[GGA-PBEsol] CdP4 in P21/c: formation energy = -0.08 eV/atom
[r2SCAN meta-GGA] Pt1 Y2 Zn1 in P4/mmm, (110) slab, 7.5 Å thick layer: surface energy = 1.18 J/m2
[DFT-LDA] Ga2 In2 S1 Se3 in P3m1, Ge incorporated on the Ga sublattice (Ge(Ga)) (next to 1 Ga and 3 Se), 1 out of 8 (remark: doubtful: the moment doesn't fit the electron count, so bands are partly filled on this k-mesh): calculated gap between filled and empty levels = 0.000 eV
[GGA-PBE] Cr1 O3 V1 in R32, Pt incorporated on the Cr sublattice (Pt(Cr)), 1 out of 8: net spin moment of the cell = 2.047 μB, largest spin moment on one atom = 2.220 μB
[DFT-LDA] S2 Sc1 Tl1 in P6_3/mmc, As incorporated on the S sublattice (As(S)), 1 out of 16: calculated widest gap near the Fermi level = 0.707 eV, calculated gap between filled and empty levels = 0.000 eV [observed: undoped S2 Sc1 Tl1 (P63/mmc): band gap 1.51 eV (optical)]
[optB88-vdW] MgZrRuIn in P4mm, (110) surface, 6.9 Å film: density of states within about 0.2 eV of the Fermi level = 0.783 states/eV per atom
[SevenNet-0 (machine-learned potential)] NiAs-type CrTe in P6_3/mmc: volume = 23.3 Å³/atom [observed: volume 21.31 Å³/atom (diffraction)]
[GGA-PBEsol] zinc-blende GaP in F-43m, (110) surface, 5.8 Å film: electron affinity = 5.00 eV [observed: electron affinity 3.45 eV (single crystal, (110) face, cleaved surface, approximate preliminary value, photoemission)]